DFT results

| crystal | space group | system | theory | cell volume per atom [Å^3/atom] | experiment |
|---|---|---|---|---|---|
| Sr2Br3Cl | P-4m2 | - | PBEsol | 31.4 | - |
| tetragonal AgGaS2 | - | -3% equibiaxial strain in (001) | PBEsol | 20.6 | unstrained AgGaS2 (I-42d): volume 21.15 Å³/atom (diffraction) |
| ordered Si0.5Ge0.25Sn0.25 | Cm, No. 8 | -0.5% [010] uniaxial strain | HSE06 | 24.9 | - |
| RuAu3 | Pm-3m | - | BEEF-vdW | 17.5 | - |
| VCr3 | Immm, No. 71 | - | TM | 11.6 | - |
| Ta3As | Pm-3n, No. 223 | - | HSEsol | 16.4 | Ta3As (C2/c): volume 17.00 Å³/atom (diffraction) |
| ordered Ba0.5Sr0.5Nb2O6 | P2/m, No. 10 | - | HSE06 | 13.6 | - |
| zircon-type LuVO4 | I41/amd, No. 141 | +0.8% equibiaxial strain in (001) | r2SCAN | 12.9 | unstrained LuVO4 (I41/amd): volume 12.80 Å³/atom (298 K, diffraction) |
| MoTiSiC3 | P3m1, No. 156 | - | HISS | 11.8 | - |
| LiF3 | R-3m, No. 166 | - | PET-MAD-S 1.6 (machine-learned potential) | 10.9 | - |
| ordered InP0.5As0.5 | P3m1, No. 156 | - | PBEsol | 26.7 | - |
| CaZrGeO5 | P-1 | - | SevenNet-l3i5 (machine-learned potential) | 13.8 | - |
| LiO | P42/mnm, No. 136 | -1.6% [100] uniaxial strain | r2SCAN | 9.6 | unstrained LiO (P63/mmc): volume 8.37 Å³/atom (diffraction) |
| ordered Cd0.2Zn0.8Se0.2Te0.8 | R3m, No. 160 | - | LDA | 26.8 | - |
| LaYCu2Se4 | P-3m1, No. 164 | - | LDA | 29.4 | - |
| BaAuGe | P63/mmc, No. 194 | - | LDA | 26.6 | - |